DFT results

According to HSE06+D3, NbSI2 [C2] has a ρ_calc of 4.944 g/cc, a mean nearest-neighbor separation of 2.489 Å, an a-axis lattice constant of 14.62 Å, a length of lattice vector b of 4.826 Å, a c-axis lattice parameter of 7.495 Å and a lattice angle β of the conventional cell of 105.8 deg. At the DFT (LDA) level, B1 NpSe shows a near-Fermi-level density of states (DOS, window half-width ≈ 0.2 eV) of 3.724 states/eV per atom, a Fermi-surface average of vF of 0.954 10⁵ m/s, a spin polarization near the Fermi level of 82.36 %, a Hill shear modulus of 44.54 GPa, an E_Hill of 115.5 GPa and an elastic stiffness constant C11 of 278.8 GPa. At the EV93 level, BaMnSb2 [P4/nmm] (on the lattice of SrMnSb2) shows a net magnetization of 0.00 Bohr magnetons per atom. At the r²SCAN+rVV10 level, FeRu5Si4 [P4/mmm] (remark: not the ground state) shows a net magnetization of 0.43 Bohr magnetons per atom. In experiments on Ba1 Cu3 O4 (Cmmm), the volume is 14.97 Å³/atom (diffraction). At the SevenNet-l3i5 (machine-learned potential) level, Ba1 Cu3 O4 [No. 223] shows a mean atomic volume of 12.7 A^3/atom. At the DFT (LDA) level, Al1 Co3 Ir1 Ti3 [No. 20] shows a near-Fermi-level density of states (DOS, window half-width ≈ 0.4 eV) of 1.029 states/eV per atom. At the DFT-r2SCAN level, Au1 Cu3 In5 Sn3 [No. 8] shows a theoretical bandgap of 0.00 eV. At the WC level, Mg1 Pb4 S5 [No. 79] shows a reciprocal of the direction-averaged inverse hole effective mass of 0.314 m₀.